Computed values

| Compound | Space group | experimental value | Theory | Calculated direct band gap [eV] |
|---|---|---|---|---|
| BaCu2SnS4 | P3121 | band gap 1.96 eV (powder) | HSE06 | 1.65 |
| TlZnPO4 | P21 | - | HSE06 | 5.20 |